Crystal	Space group	System	observed	Functional	Remark	Result
Cl3CsGa	P-1	-	-	HISS+SOC	-	computed direct band gap 5.550 eV
CRb	Pnma	(010) face, d_slab = 9.4 Å	-	HISS+SOC	-	computed direct band gap 3.589 eV
Ca3SeC3	P-6m2	-	-	LDA	-	computed direct band gap 1.887 eV
SSeW	Pnma	ultrathin sheet, 2-layer-thick film	SSeW (alloy, P63/mmc): optical gap 1.77 eV (1 layer, micro-photoluminescence peak)	HSE06+D3(BJ)	-	computed direct band gap 2.130 eV; hole effective mass mh* harmonically averaged over directions 0.969 m_e
GeI3Tl	Pnma	(010) face, d_slab = 6.5 Å	-	HSE06	-	computed direct band gap 2.797 eV
Cs2MgI4	I4/mmm	(100) surface, 8.7 Å film	-	HSE06	-	computed direct band gap 3.818 eV
AgI4Li2Na	I-42m	(100) face, d_slab = 6.6 Å	-	HSE06	-	computed direct band gap 3.536 eV
O4TiW	P21	-	-	HISS+SOC	-	computed direct band gap 0.638 eV
AsGaNa	C2/m	(001) face, d_slab = 14.2 Å	-	vdW-DF-C09	-	computed direct band gap 0.703 eV
beta-cristobalite-type germanium(IV) oxide	I-42d	(110) face, d_slab = 5.4 Å	bulk GeO2 (rutile, P42/mnm): optical gap 5.35 eV (direct-allowed transition)	PBE0@PBE	-	computed direct band gap 5.085 eV
Pt2Se6Sn	P-31m	-	-	r2SCAN	-	computed direct band gap 1.016 eV
AcHO2	P21/m	(100) surface, 4.3 Å film	-	r2SCAN	-	computed direct band gap 3.640 eV
As4Ga4InP	Imm2	(010) face, d_slab = 6.0 Å	-	PBEsol	doubtful: the gap is so narrow that the bands may be crossed or inverted	computed direct band gap 0.650 eV
MgTe2 (magnesium ditelluride)	Pnnm	(010) face, d_slab = 14.1 Å	-	r2SCAN	-	computed direct band gap 1.000 eV
Sn2S3Te	C2/m	sheet, 2 layers	-	HSE03	-	computed direct band gap 1.162 eV
KPb2C2O6F	P63/mmc	sheet, 2 layers	bulk KPb2C2O6F (P63/mmc): band gap 3.9 eV (UV-vis absorption edge)	LDA	-	computed direct band gap 3.039 eV
Al5P3As2	C2	(100) surface, 8.8 Å film	-	HSE06	-	computed direct band gap 1.212 eV
Ge2Si	C2	-	-	HSE06	-	computed direct band gap 1.345 eV
Cl6NbRb	R-3m	(11-20) face, d_slab = 4.8 Å	-	PBEsol	-	computed direct band gap 2.428 eV
Y2Sc5N7	C2/m	-	-	HSE06	-	computed direct band gap 1.580 eV
RhGeTe	Pbca	-	-	N12	-	computed direct band gap 0.331 eV
BaCa4Te5	C2/m	-	-	HSE12s	-	computed direct band gap 2.810 eV
LiCN (lithium cyanide)	Pnma	(010) face, d_slab = 9.1 Å	-	HSE06	-	computed direct band gap 7.526 eV
O4SbSc	P21/c	(001) face, d_slab = 7.9 Å	-	HSE06	-	computed direct band gap 3.831 eV